{"formula": "ordered W0.5Mo0.5Se2", "case": "ultrathin sheet", "xc": "rSCAN", "electron affinity [eV]": 3.95}
{"formula": "Bi2LaLi3", "sg": "P-3m1, No. 164", "case": "-2% equibiaxial strain in (0001)", "experiment": "unstrained Bi2LaLi3 (P-3m1): volume = 24.06 Å³/atom (200 K, diffraction)", "xc": "RPBE", "volume [Å³/atom]": 24.7}
{"formula": "Ge3C", "sg": "P3m1", "case": "+0.8% biaxial strain in the (0001) plane", "xc": "DFT-PBE", "volume [Å³/atom]": 17.9}
{"formula": "schuetteite (Hg3SO6)", "sg": "P3_121, No. 152", "case": "+2.4% biaxial strain in (0001), no Poisson relaxation", "xc": "r²SCAN+D3(BJ)", "mean distance to the nearest neighbour [Å]": 1.808, "shortest distance from O to its first shell of neighbours [Å]": 1.477, "longest distance from O to its first shell of neighbours [Å]": 2.169}
{"formula": "FeCl2 (ferrous chloride)", "sg": "C2/m, No. 12", "case": "[010] axis strained by +1.5%, remaining dimensions unchanged", "xc": "WC", "remark": "not the ground state; doubtful", "density of states within about 0.4 eV of the Fermi level [states/eV per atom]": 0.920}
{"formula": "Re3Al", "sg": "Fm-3m, No. 225", "xc": "PET-MAD-S 1.6 (machine-learned potential)", "remark": "without LO-TO splitting", "highest zone-center phonon frequency [cm-1]": 315}
{"formula": "Nb2TiVO8", "sg": "Pmmm", "xc": "DFT-PBE", "density [g/cm³]": 5.074, "mean distance to the nearest neighbour [Å]": 2.001, "lattice constant a [Å]": 3.000, "lattice constant b [Å]": 6.649, "lattice constant c [Å]": 6.768, "mean distance from the Nb site to its 6 nearest neighbours [Å]": 2.024}
{"formula": "matlockite (PbFCl)", "sg": "P4/nmm, No. 129", "case": "-3% equibiaxial strain in (100)", "experiment": "unstrained PbFCl (P4/nmm): volume = 20.40 Å³/atom (diffraction)", "xc": "DFT-PBEsol", "volume [Å³/atom]": 19.3}